Simulation summary

rhombohedral Ga<sub>2</sub>PAs [R3m, no. 160] (at the lattice parameters of In<sub>2</sub>PAs) was studied in rSCAN, where its computed band gap equals 0.00 eV. In the lab, unstrained Ga2PAs (alloy, F-43m) shows a band gap of 2.0 eV (300 K). Within DFT-PBE, GeSnS3Se [P3m1] (remark: doubtful: it includes the strain energy of another functional's geometry) is found to have an energy of formation of -0.19 eV per atom. Within DFT-PBE, orthorhombic CsSnI<sub>2</sub>Br [Imma, no. 74] (Imma-ordered) (remark: doubtful: it includes the strain energy of another functional's geometry) is found to have an energy relative to the P4/mmm order of 2.233 meV/atom. wurtzite MgO [P63mc] (-2% biaxial strain in the (10-10) plane) was studied in DFT (LDA), where its computed band gap equals 3.34 eV. Measurements on unstrained MgO (rock-salt, Fm-3m) find a band gap of 7.8 eV (approximate). trigonal HfCrSb<sub>2</sub> [P-3m1, no. 164] was studied in SevenNet-l3i5 (machine-learned potential) (remark: not the ground state), where its lowest optical phonon at the zone centre (negative if imaginary) equals 116.4 cm⁻¹. Within HSE06@PBE, orthorhombic HfSiO<sub>4</sub> [Ima2, no. 46] (+1% axial strain in the [100] direction) is found to have a computed band gap of 6.16 eV. As measured, unstrained HfSiO4 (amorphous) has a band gap of 6.0 eV. tetragonal CoPd [P4/mmm, no. 123] was studied in DFT-PBEsol, where its lattice constant a equals 2.631 Å, its lattice constant c equals 3.683 Å, its density equals 10.77 g/cm³ and its mean distance to the nearest neighbour equals 2.618 Å. Ti2TaCo6Al3 [Pmm2] (+1.5% biaxial strain in the (001) plane, other dimensions held) was studied in DFT-PBEsol, where its mean distance to the nearest neighbour equals 2.485 Å, its shortest distance from Ta to its first shell of neighbours equals 2.538 Å and its longest distance from Ta to its first shell of neighbours equals 2.800 Å. monoclinic Zn<sub>2</sub>GeSiN<sub>4</sub> [P2<sub>1</sub>, no. 4] was studied in HSE06@PBE, where its computed band gap equals 4.18 eV. Within DFT-r2SCAN, cubic Ca<sub>3</sub>Au<sub>8</sub> [Im-3m, no. 229] is found to have a density of states within about 0.4 eV of the Fermi level of 0.384 states/eV per atom. bcc Co was studied in r²SCAN+rVV10, where its net moment equals 1.91 μB per atom. Experiment gives it a saturation moment per atom of 1.41 μB (bcc). Within DFT-PBEsol, tetragonal ScH<sub>2</sub>F [P4/mmm, no. 123] is found to have an elastic Debye temperature of 514.9 K. orthorhombic ZrV<sub>3</sub>N<sub>4</sub> [Cmmm, no. 65] was studied in PET-OMat-S (machine-learned potential) (remark: not the ground state), where its shear modulus (Hill average) equals 138.8 GPa, its Young's modulus (Hill average) equals 354.7 GPa, its Poisson's ratio (Hill average) equals 0.278, its longitudinal speed of sound in a polycrystal equals 8.361 km/s, its transverse speed of sound in a polycrystal equals 4.639 km/s and its elastic Debye temperature equals 722.5 K. tetragonal LaTaO<sub>4</sub> [P-4m2, no. 115] was studied in DFT-PBEsol, where its volume equals 12.3 Å³ per atom. Measurements on LaTaO4 (Cmc21) find a volume of 13.63 Å³/atom (diffraction). Pt4Mn3Al [Im-3m] was studied in DFT-PBEsol (remark: not the ground state), where its energy of formation equals -0.40 eV per atom. Within DFT-r2SCAN, trigonal TaNbVN<sub>3</sub> [P3m1, no. 156] is found to have a computed band gap of 0.00 eV.